Computed values

Zr2BeSi3 in P-6m2 by r2SCAN meta-GGA -> density 4.92 g/cm³, states at Fermi level 0.436 per eV per atom
NaB2N2 in Pmc21 by r²SCAN+rVV10 -> volume 16.4 Å³/atom
TlTaF₆ in R3̄ by r2SCAN meta-GGA -> theoretical least direct gap 5.48 eV
ordered Rb₀.₅Li₀.₅MgF₃ in P4/mmm by r2SCAN meta-GGA -> volume 12.8 Å³/atom
YPd₅Be₂ in I4/mmm by phonons alone in r²SCAN, at 300 K -> mean free path of electrons at 300 K in r2SCAN 14.3 nm
L12 yttrium trialuminide by r2SCAN meta-GGA -> width of the hyperbolic range of photon energy 0.00 eV, chroma C* 4, lightness L* 83, redness a* -2, yellowness b* -4, least plasma energy over polarisations 5.95 eV
Sr₃O₂I₂ in C2/m by r²SCAN+rVV10 -> holes' distance to the next band at their edge 0.52 eV, electrons' least distance to the next band, among the states near their edge 0.86 eV, holes' least distance to the next band, among the states near their edge 0.30 eV, distance from the electrons' edge to the other spin's 0.00 eV, distance from the holes' edge to the other spin's 0.00 eV, mean mass of the heavier carrier 7.05 mₑ
Zr₂TiTe in I4̄ by r2SCAN meta-GGA -> volume 21.6 Å³/atom
Nb₂Te in P4/nmm by r2SCAN meta-GGA -> plasma energy in r2SCAN 2.35 eV, resistivity at 300 K of a square wire 8 nm wide in r2SCAN 164.2 μΩ cm, phonon-limited resistivity at 77 K by Ziman's formula in r2SCAN 31.79 μΩ cm, rise of the phonon-limited resistivity with temperature at 300 K in r2SCAN 0.35 % per K, Drude lifetime of the electrons at 300 K in r2SCAN 5.0 fs, ratio of the highest to the lowest resistivity by direction 3.99
LuTiO₃Br in C2/m by r2SCAN meta-GGA -> volume 15.3 Å³/atom
BaAlGe in P6̄m2 by r2SCAN meta-GGA -> width of the hyperbolic range of photon energy 0.15 eV, chroma C* 9, lightness L* 70, redness a* -2, yellowness b* 8, least plasma energy over polarisations 2.44 eV
BaNiSi in Pnma by r²SCAN+rVV10 -> density 5.12 g/cm³, energy above competing phases 6 meV/atom, cohesive energy 4.51 eV/atom, states at Fermi level 0.62 per eV per atom
Sr₂Zn₃ in Cmcm by DFT (PBEsol) -> energy of formation -0.18 eV/atom
potassium aluminum molybdate in P3̄m1 by r2SCAN meta-GGA -> highest vibration at Γ, without the longitudinal shift 1016 cm⁻¹, strongest Raman line between 120 and 400 cm⁻¹ 376 cm⁻¹, scattering efficiency of the strongest Raman line between 120 and 400 cm⁻¹ 170.0 10⁻⁹ per cm and steradian, scattering efficiency of all the Raman lines between 120 and 400 cm⁻¹, longitudinal ones aside 263.8 10⁻⁹ per cm and steradian, share of the strongest Raman line between 120 and 400 cm⁻¹ in the spectrum's area 30 %; vs observed: highest zone-centre phonon 1003 cm⁻¹ (powder, 295 K, Raman spectroscopy)
TaRu₃C in Pm3̄m by DFT (PBEsol) -> energy of formation -0.10 eV/atom
defect chalcopyrite zinc gallium selenide by r2SCAN meta-GGA -> electronic permittivity by r2SCAN 6.83